First-principles data

MACE-MPA-0 (machine-learned potential) gives AuInSb₂ (space group P4mm, No. 99) (remark: doubtful: it relaxed to a cell whose proportions differ from the given one's by over 8%) a lowest zone-center optical phonon frequency (negative if imaginary) of -45.20 cm^-1.
DFT (r2SCAN) predicts that LiZn2GaS4 (space group I-42m) has a unit cell dimension a of 5.455 Å, a cell length c of 10.58 Å, a crystallographic density D_x of 3.541 g/cm^3, a mean distance to the closest neighbouring atom of 2.311 Å, a shortest S–neighbor distance in the first coordination shell of 2.282 Å and a longest center-to-vertex distance in the S coordination polyhedron of 2.395 Å.
hybrid DFT (HSE06) predicts that rock-salt NbC (ε_biax = +1% in the (110) plane) has an electronic DOS in a window of about ±0.2 eV centered on the Fermi energy of 0.298 states/eV per atom, an average v_F of 9.886 10⁵ m/s, an E(ε) − E(0) of 4.123 meV per atom and an average in-plane stress (tensile positive) of 6.247 GPa.
CHGNet 0.3.0 (machine-learned potential) predicts that Al₄CO₄ (space group Cmc2₁, No. 36) has a lowest zone-center optical phonon frequency (negative if imaginary) of 117.4 cm^-1.
LAK predicts that CaMg₂Al₂ (space group I4/mmm, No. 139) has an electronic DOS in a window of about ±0.2 eV centered on the Fermi energy of 0.418 states/eV per atom.
hybrid DFT (HSE06) predicts that In₃Al₄P₇ (space group R3m, No. 160) (+2.4% strain applied along the [11̄00] axis) has a theoretical energy gap of 1.90 eV.
hybrid DFT (HSE06) gives LiScAuAl (space group F-43m) a stiffness matrix element C44 of 92.68 GPa, a Poisson's ratio (Hill) of 0.226, a longitudinal wave velocity of the polycrystalline aggregate of 5.168 km s⁻¹, a S-wave velocity of the polycrystalline material of 3.076 km s⁻¹ and a Debye temperature from elastic constants of 399.0 K.
hybrid DFT (HSE06) predicts that In₂AlP₃ (space group Cm, No. 8) has an average volume per atom of 20.7 A^3/atom.
hybrid DFT (HSE06) predicts that ScRuNiIn (space group F4̄3m, No. 216) has an average volume per atom of 15.7 A^3/atom.
hybrid DFT (HSE06) gives Ti₂Ge₃C₅ (space group R3m, No. 160) a theoretical energy gap of 1.45 eV.
PET-OMat-S+D3(BJ) (machine-learned potential) gives AlBr₂I (space group P1̄, No. 2) (2 GPa) a lowest zone-center optical phonon frequency (negative if imaginary) of 43.10 cm^-1.
DFT (PBEsol) gives CaYIr₂ (space group P4/mmm, No. 123) (remark: doubtful) an average v_F of 6.711 10⁵ m/s.
hybrid DFT (HSE06) predicts that NiPtAu₈ (space group P4/m, No. 83) has a highest phonon frequency at q = 0 for the cell used in the calculation of 157.4 cm^-1 and an energy of mixing ΔE_mix (reference states: PtAu₄ and NiAu₄, both in space group I4/m) of -1.730 meV per atom.
rMGGAC predicts that In4P2AsSb (space group I-42m) has a hole effective mass (harmonic mean over directions) of 0.208 m0.
rVV10 predicts that alpha-nitrogen (N) (4.5 GPa) (remark: without LO-TO splitting) has a highest optical phonon frequency at Γ of 2383 cm^-1. Experimentally, N2 (Pa-3) at ambient pressure has a highest zone-centre phonon of 2328 cm⁻¹ (Raman).
r²SCAN+rVV10 predicts that Hg4ZnSe4Te (space group Imm2) has an average volume per atom of 28.7 A^3/atom.
hybrid DFT (HSE06) gives Cd₃ZnS₃Se (space group P3m1, No. 156) a theoretical energy gap of 1.80 eV.
MACE-MPA-0 (machine-learned potential) predicts that Ti3Pd2Zn (space group P4mm) (remark: doubtful: it relaxed to a cell whose proportions differ from the given one's by over 8%) has a heat of formation of -0.44 eV atom⁻¹.
DFT (PBEsol) gives Si₃Ge₂Sn (space group I4̄m2, No. 119) (+2.4% strain applied along the [001] axis) an E(ε) − E(0) of 3.788 meV per atom and an applied uniaxial stress (σ > 0 for tension) of 2.293 GPa.
DFT (r2SCAN) predicts that CaAlGa3O7 (space group P1) (+2% uniaxial strain along [010]) (remark: without LO-TO splitting) has a highest optical phonon frequency at Γ of 878 cm^-1.
DFT (PBEsol) gives SiGe (space group R3) an average volume per atom of 19.2 A^3/atom.
r²SCAN+D3(BJ)+SOC predicts that CuInSn (space group P4₂/mmc, No. 131) has an average volume per atom of 20.9 A^3/atom.
WC predicts that Ca₂ZnH₃O₃F₃ (space group Cm, No. 8) (remark: doubtful: it includes the strain energy of another functional's geometry) has an energy of mixing ΔE_mix (reference states: CaHOF and ZnHOF, both in space group R3m) of 4.332 meV per atom.
rVV10 predicts that NiSi2 (space group Fm-3m) (+2.25% biaxial strain in the (110) plane) (remark: without LO-TO splitting) has a highest optical phonon frequency at Γ of 306 cm^-1.